hexagonal Y3Pd2Sn3(10-10) surface [No. 189], 13.1 Å thick layer
functional: r2SCAN+SOC
electron work function: 3.6 eV

orthorhombic Sc3FeRu2Si3 [No. 38]
functional: WC
net magnetic moment μ: 0.0 μ_B/atom

wüstite (FeO)
functional: PBEsol
mean atomic volume: 10 Å³ per atom
experiment: volume = 10.12 Å³/atom (298 K, diffraction)

Ta3W2Mo3 [Immm], (010) surface, 6.7 Å film
functional: HSE06
remark: doubtful: it includes the strain energy of another functional's geometry
surface energy γ: 3.4 J/m²